First-principles data

| crystal | symmetry | case | theory | volume per atom [Å³/atom] | experiment |
|---|---|---|---|---|---|
| orthorhombic La2O5Ti | - | - | r²SCAN | 15.5 | volume 15.46 Å³/atom (293 K, diffraction) |
| cubic Cs6IKO2 | Fm-3m, cubic | - | r²SCAN | 44.5 | - |
| monoclinic As2Li4Se3 | P2/c, monoclinic | - | r²SCAN | 21.8 | - |
| tetragonal F6NaPdRb2 | I4/mmm, tetragonal | - | r²SCAN | 15.6 | - |
| tetragonal La2ReRuSi2 | P-4m2, tetragonal | - | r²SCAN | 22.0 | - |
| orthorhombic lithium metaborate | Pmc2_1, orthorhombic | - | GGA-PBE | 7.4 | LiBO2 (P21/c): volume 9.26 Å³/atom (diffraction) |
| LiSc4Si3 | P-31m | - | GGA-PBE | 19.1 | - |
| InI2 | Pnna | - | r2SCAN+rVV10 | 42.2 | volume 42.98 Å³/atom (diffraction) |
| tetragonal Co2MgP2 | I4/mmm, tetragonal | - | r²SCAN | 12.7 | - |
| rhombohedral CoMnSe3 | R3c, rhombohedral | - | r²SCAN | 18.7 | - |
| tetragonal Au2CsKS4 | P4/mbm, tetragonal | - | r²SCAN | 27.5 | - |
| hexagonal Ga5Sr4Zn3 | P-6m2, hexagonal | - | r²SCAN | 25.4 | - |
| tetragonal dinickel nitride | P4/mmm, tetragonal | - | r²SCAN | 9.3 | - |
| AgHgCl4 | P21/c | - | r2SCAN+rVV10 | 25.0 | - |
| monoclinic Br2IrTeTl | C2/m, monoclinic | - | r2SCAN+rVV10 | 27.5 | - |
| hexagonal ScZn3 | P6_3/mmc, hexagonal | - | r²SCAN | 16.1 | - |
| EuBeF4 | Cmcm | - | GGA-PBE | 15.7 | - |
| Ca2FeTcO6 | P21/c | - | r²SCAN | 11.3 | - |
| triclinic Li4O5Te | P-1, triclinic | - | GGA-PBE | 9.6 | volume 9.12 Å³/atom (diffraction) |
| monoclinic F6LiNiZn | Pc, monoclinic | - | r2SCAN+U | 10.6 | - |
| monoclinic CoGeHO4 | P2_1, monoclinic | spin-restricted | r²SCAN | 7.9 | - |
| tetragonal SeTa2 | P4/nmm, tetragonal | - | vdW-DF-cx | 18.5 | volume 18.67 Å³/atom (diffraction) |
| orthorhombic La6RuSi3 | Immm, orthorhombic | - | r²SCAN | 27.8 | - |
| triclinic mercuric subsulfate | P-1, triclinic | - | r2SCAN+rVV10 | 14.1 | Hg3O2(SO4) (P31): volume 14.37 Å³/atom (diffraction) |
| Mn5Si2P | I4/mcm | - | r²SCAN | 12.7 | - |
| cubic Pb3Tl | Pm-3m, cubic | - | r²SCAN | 30.8 | - |
| orthorhombic lithium superoxide | P2_12_12, orthorhombic | spin-restricted | r2SCAN+rVV10 | 8.4 | LiO2 (Fm-3m): volume 8.59 Å³/atom (diffraction) |
| monoclinic LiMn2NaO4 | C2/m, monoclinic | - | r2SCAN+rVV10 | 9.9 | - |
| monoclinic MnO6Sm2V | P2_1/c, monoclinic | - | r2SCAN+U | 11.9 | - |
| trigonal FeMn3Sb4 | P-3m1, trigonal | - | r²SCAN | 21.1 | - |
| tetragonal AsKMg | P4/nmm, tetragonal | - | r²SCAN | 26.8 | - |
| orthorhombic O6RbTaW | Imma, orthorhombic | - | r²SCAN | 15.4 | - |